| Crystal | Space group | System | Theory | Remark | Result | measured |
|---|---|---|---|---|---|---|
| GaAl4N5 | I4/m | (110) surface, 9.1 Å film | DFT (LDA) | doubtful: it includes the strain energy of another functional's geometry | γ_surf 2.4 J/m^2 | - |
| orthorhombic intermetallic La5Pt2Sn | Fmmm | - | r²SCAN+SOC | - | density of electronic states g(E) within roughly 0.4 eV on either side of the Fermi level 0.925 states/eV per atom | - |
| TlCuMnSe2 | I-4m2 | neutral Mn-on-Cu antisite, 25-atom cell | DFT-r2SCAN | not the ground state | total spin moment m_s of the cell 29 μB; highest spin magnetic moment among all atomic sites 4.309 μB | - |
| orthorhombic intermetallic HfCo6Ga5 | Cmmm | (010) slab, 18.3 Å film | DFT-PBEsol | - | density of electronic states g(E) within roughly 0.2 eV on either side of the Fermi level 0.649 states/eV per atom; highest spin magnetic moment among all atomic sites 0.000 μB | - |
| BaS2 | C2/c | (010) surface, 4.7 Å film | HSE06@PBE | - | CBM depth below vacuum 2.8 eV | - |
| hexagonal Mg3Y3CuZnAl | P-6 | neutral v(Y), 27-atom cell | DFT (LDA) | - | density of electronic states g(E) within roughly 0.4 eV on either side of the Fermi level 0.761 states/eV per atom | - |
| HfZrGe2 | Pmc21 | Ga substituting for Ge (next to 2 Ge, 4 Hf and 3 Zr), 1 in 16 | PET-OMat-S (machine-learned potential) | - | ΔE_sub 0.0 eV | - |
| 1T-TiTe2 | - | nanosheet, 1 layer | DFT-PBEsol | doubtful: it includes the strain energy of another functional's geometry | heat of formation -0.7 eV atom⁻¹ | - |
| TiNi4Cu3 | I4/mmm | - | DFT-PBEsol | - | density of electronic states g(E) within roughly 0.2 eV on either side of the Fermi level 0.644 states/eV per atom; arithmetic mean of the Voigt and Reuss shear moduli 73.26 GPa; Hill-averaged Young's modulus 195.4 GPa; c11 259.1 GPa; c12 154.8 GPa; c13 174.9 GPa | - |
| Co2AlSi | Fm-3m | neutral Si-on-Co antisite, 32-atom cell, from the pure elements | DFT-PBEsol | - | formation energy 3.0 eV | - |
| orthorhombic MgCu2SiS4 | Pmn21 | Mo(Si), 1 in 4 | TM | - | calculated largest E_g near the Fermi energy 0.901 eV; calculated ε(lowest unoccupied) − ε(highest occupied) 0.901 eV | undoped MgCu2SiS4 (Pmn21): band gap = 3.2 eV (powder, UV/Vis/NIR diffuse reflectance) |
| tetragonal hafnium titanium niobium nitride Hf2TiNbN4 | I-4m2 | (100) slab, 4.4 Å film | DFT-HSE06 | - | calculated energy gap 0.0 eV | - |
| tetragonal Ca8As5S | I-4 | Al(As) (site 2 of 2), 1 in 10 | DFT-PBEsol | - | ΔE_sub 2.3 eV | - |
| tetragonal intermetallic Hf2TaRu | P4/mmm | Sc(Hf), 1 in 16 | DFT-HSE06 | doubtful: it includes the strain energy of another functional's geometry | ΔE_sub 0.1 eV | - |
| W4Mo3 | R3m | (11-20) surface, 11.1 Å film | r²SCAN+rVV10+SOC | - | work function Φ 4.8 eV | - |
| MgTaPt2 | - | (110) film, about 12 Å thick, with Zn for the outermost Mg | HISS | - | work function Φ 4.7 eV | - |